Within hybrid DFT (HSE06), the (11-20) face of ordered Ge0.25Si0.75 (P3m1) (hydrogen-terminated film, 7.7 Å thick) is found to have an electron affinity of 2.91 eV. The (11-20) face of Al3NPAs (P3m1) (thickness t = 5.5 Å) was studied in DFT (r2SCAN), where its electron affinity equals 4.46 eV. Measurements on GeSe (Pnma) find an electron affinity of 4.27 eV (ionisation energy less the band gap). Within HSE06@PBE, a freestanding sheet of α-germanium selenide (3 monolayers) is found to have an electron affinity of 3.40 eV. The (010) face of Ag2GeS3 (Cmc2_1) (thickness t = 10.4 Å) was studied in hybrid DFT (HSE06), where its electron affinity equals 4.21 eV. In experiments on InAs (zincblende, F-43m), the electron affinity is 4.9 eV (298 K). The (10-10) face of wurtzite indium arsenide (P6_3mc) (thickness t = 11.3 Å) was studied in DFT (LDA), where its electron affinity equals 4.66 eV. The (110) face of rock-salt cesium chloride (Fm-3m) (thickness t = 9.7 Å) was studied in hybrid DFT (HSE06), where its electron affinity equals 1.04 eV. Within HSE06@PBE, a silicon-for-germanium substitution (SiGe) in a sheet of Sb2Ge3O9 (1/6 substitution) is found to have an electron affinity of 1.77 eV. A freestanding sheet of MoSSe (P3m1) (1 layer thick) was studied in PBE+D3(BJ) (remark: doubtful), where its electron affinity equals 3.58 eV.